According to PBEsol, 9R Li [R-3m] has a lattice parameter along the a axis of 3.073 Å and a lattice parameter c of 22.44 Å. In the lab, it shows a = 3.101, c = 22.765 Å (9-layer polytype, polycrystal, 20 K, neutron powder diffraction by Berliner et al.).
According to r2SCAN, the point defect Sn<sub>In</sub> (next to 1 As and 3 P) in In<sub>3</sub>NPAs [No. 156] (5.56% Sn) has a lattice parameter along the a axis of 4.022 Å, a lattice parameter c of 19.78 Å, a mean distance between the dopant and its 4 nearest neighbours of 2.531 Å and a change in average atomic volume of 0.649 %.
According to PBEsol, galena (PbS) has a lattice parameter along the a axis of 5.898 Å. When it is measured, a = 5.94 Å (cubic).
According to PBEsol, the point defect Ge<sub>Si</sub> (next to 4 Hf and 4 Si) in ZrSi2-type HfSi<sub>2</sub> (25% Ge) has a lattice parameter along the a axis of 3.692 Å, a lattice constant b of 14.49 Å, a lattice parameter c of 3.671 Å, a mean distance between the dopant and its 8 nearest neighbours of 2.707 Å and a change in average atomic volume of 2.357 %.
At the PBEsol level, the point defect Sb<sub>Si</sub> (site 2 of 2) in GeSi<sub>3</sub>O<sub>8</sub> [No. 65] (16.7% Sb) shows a lattice parameter along the a axis of 6.132 Å, a lattice constant b of 6.245 Å, a lattice parameter c of 5.628 Å, a mean distance between the dopant and its 6 nearest neighbours of 2.040 Å and a change in average atomic volume of 8.970 %.
At the PBEsol level, the point defect Hf<sub>In</sub> (site 1 of 2) in AlGa<sub>2</sub>In<sub>2</sub>P<sub>5</sub> [No. 8] (1 in 6) shows a lattice parameter along the a axis of 6.886 Å, a lattice constant b of 3.968 Å, a lattice parameter c of 16.45 Å, a mean distance between the dopant and its 4 nearest neighbours of 2.473 Å and a change in average atomic volume of 0.142 %.
At the r2SCAN level, Mo3CrCN3 [P3m1] shows a lattice parameter along the a axis of 2.852 Å and a lattice parameter c of 11.00 Å.
At the PBEsol level, N substituting for O (next to 2 Ti) in Ba2TiTaO6 [Cmmm] (1 in 18) shows a lattice parameter along the a axis of 8.076 Å, a lattice constant b of 8.074 Å, a lattice parameter c of 4.050 Å, a mean distance between the dopant and its 2 nearest neighbours of 1.913 Å and a change in average atomic volume of 0.541 %.
At the PBEsol level, Nb<sub>2</sub>BiGe<sub>2</sub>Sb [No. 99] shows a lattice parameter along the a axis of 3.734 Å, a lattice parameter c of 8.275 Å, a density of 9.523 g/cc, a mean nearest-neighbour (NN) spacing of 2.754 Å and a mean Nb–neighbor distance (9 nearest neighbors) of 2.844 Å.
At the PBE+D3(BJ) level, Si substituting for Bi (site 3 of 3) in Bi3SbSe2Te4 [Cm] (1 in 9) shows a lattice parameter along the a axis of 7.349 Å, a lattice constant b of 4.233 Å, a lattice parameter c of 19.82 Å, a mean distance between the dopant and its 6 nearest neighbours of 2.887 Å and a change in average atomic volume of -1.949 %.
At the PBE level, Hf<sub>2</sub>CN [No. 59] shows a lattice parameter along the a axis of 3.252 Å, a lattice constant b of 4.580 Å, a lattice parameter c of 6.512 Å, a density of 13.12 g/cc, a mean nearest-neighbour (NN) spacing of 2.275 Å and a minimum interatomic distance of 2.259 Å.
At the PBEsol level, Al<sub>2</sub>Ge<sub>2</sub>O<sub>7</sub> [No. 15] shows a lattice parameter along the a axis of 7.187 Å, a lattice constant b of 7.769 Å, a lattice parameter c of 9.741 Å, a density of 4.060 g/cc, a mean nearest-neighbour (NN) spacing of 1.747 Å and an angle β between the conventional lattice vectors a and c of 110.6 °. In the lab, it shows a = 7.132, b = 7.741, c = 9.702 Å (diffraction structure refinement, on the paper's own axes).
According to PBE, AlB2-type HfB2 [P6/mmm] has a lattice parameter along the a axis of 3.147 Å, a lattice parameter c of 3.494 Å, a density of 11.09 g/cc, a mean nearest-neighbour (NN) spacing of 2.051 Å and a mean Hf–neighbor distance (12 nearest neighbors) of 2.521 Å. Experimentally, it has a = 3.141 Å (hexagonal) and a density of 11.01 g/cm³.
At the PBEsol level, the point defect Pb<sub>Ba</sub> in cubic ZrBaO<sub>3</sub> (1 in 7) shows a lattice parameter along the a axis of 4.177 Å and a change in average atomic volume of -0.151 %.
According to PBEsol, BiAgS<sub>2</sub> [No. 166] has a lattice parameter along the a axis of 3.990 Å, a lattice parameter c of 18.49 Å, a density of 7.446 g/cc, a mean nearest-neighbour (NN) spacing of 2.745 Å and a mean S–neighbor distance (6 nearest neighbors) of 2.772 Å. Measurements on it find a = 4.07, c = 19.06 Å (β, matildite). Measurements on BiAgS2 (phase not stated) find a density of 7.02 g/cm³ (300 K, X-ray density).
According to PBEsol, GeSi<sub>2</sub>O<sub>6</sub> [No. 21] has a lattice parameter along the a axis of 5.143 Å, a lattice constant b of 9.049 Å, a lattice parameter c of 5.669 Å, a density of 2.830 g/cc, a mean nearest-neighbour (NN) spacing of 1.630 Å and a mean Si–neighbor distance (4 nearest neighbors) of 1.618 Å.